First-principles data

Formula	Symmetry	System	Theory	Remark	Result	measured
orthorhombic B3Mo2	Cmcm	-	MACE-MPA-0 (machine-learned potential)	-	formation energy -0.4 eV/atom	-
MgAl2Se4	I-4	-	HSE	-	formation energy -1.1 eV/atom	-
monoclinic Mg2Pb2Se3Sn2Te3	Pc	2/2 superlattice	PET-OMat-S (machine-learned potential)	-	bulk modulus 37 GPa	-
tetragonal Hf2Mn4NbTa	P4/mmm	1/1 superlattice	SCAN	-	density of states within about 0.4 eV of the Fermi level 0.669 states/eV per atom; spin polarisation near the Fermi level -45.44 %; largest spin moment on one atom 0.464 μB	-
tetragonal Au6BaCaGa2	P4mm	1/1 superlattice	GGA-PBEsol	-	density of states within about 0.4 eV of the Fermi level 0.415 states/eV per atom	-
D03 Fe3Ga	-	-	TASK	-	magnetic moment 2.0 μB/atom	-
rhombohedral AsBiHg	R3m	-	RPA@r²SCAN	doubtful: it includes the strain energy of another functional's geometry	formation energy 0.1 eV/atom	-
Ca2PtRhSi2	P-4m2	1 + 1 superlattice	optB88-vdW	-	calculated band gap 0.0 eV	-
HfSSe	-	isolated sheet	r²SCAN+D3(BJ)	doubtful	ionization potential 6.1 eV	-
orthorhombic AlB4In	Pmmm	1/1 superlattice	GGA-PBEsol	-	density 5.115 g/cm³; mean distance to the nearest neighbour 2.014 Å; lattice constant a 3.094 Å; lattice constant b 3.624 Å; lattice constant c 5.358 Å; mean distance from Al to its 12 nearest neighbours 2.528 Å	-
PbZnSeTe	-	sheet	HISS	-	calculated band gap 2.1 eV	-
orthorhombic NSnTi3	Cmcm	-	SevenNet-0 (machine-learned potential)	-	volume 15 Å³/atom	-
hexagonal CoMn6Ni	P-6m2	2/2 superlattice	GGA-PBEsol	-	formation energy 0.0 eV/atom	-
BaSrCu2Ge4	C2/m	2 + 2 superlattice	r²SCAN	-	formation energy -0.4 eV/atom	-
AlGaSSe	-	isolated sheet	r²SCAN-L	doubtful: it includes the strain energy of another functional's geometry	formation energy -0.8 eV/atom	-
La4PTeSe2	P2/m	-	GGA-PBEsol	-	volume 29 Å³/atom	-
chalcopyrite CuInSe2	-	-	AM05	-	volume 25 Å³/atom	volume = 24.30 Å³/atom (293 K, diffraction)
rhombohedral CdSe6Zn5	R3	-	HSE	-	calculated band gap 2.2 eV	CdSe6Zn5 (alloy, F-43m): band gap = 2.43 eV (295 K, free-exciton photoluminescence)
tetragonal Cu2P2SiSnZr2	P-4m2	-	LDA	-	density of states within about 0.4 eV of the Fermi level 0.208 states/eV per atom	-
rhombohedral AlCoNiTa	R-3m	2/2 superlattice	r²SCAN	-	density 10.32 g/cm³; mean distance to the nearest neighbour 2.550 Å; lattice constant a 4.191 Å; lattice constant c 20.66 Å; mean distance from Co to its 8 nearest neighbours 2.572 Å; mean distance from Ni to its 8 nearest neighbours 2.571 Å	-
tetragonal NiPd2Ta	I4/mmm	-	RPA@r²SCAN	-	formation energy -0.4 eV/atom	-
orthorhombic CuIrNbRu	Pmmm	-	PET-MAD-S 1.6 (machine-learned potential)	-	formation energy -0.2 eV/atom	-
NbVRu4Zn2	P4/mmm	2 + 2 superlattice	GGA-PBEsol	-	density of states within about 0.4 eV of the Fermi level 0.656 states/eV per atom	-
rhombohedral CCsN	R3m	-	SevenNet-l3i5 (machine-learned potential)	-	formation energy -0.3 eV/atom	CCsN (Pm-3m): formation enthalpy = -27 kcal/mol (298 K)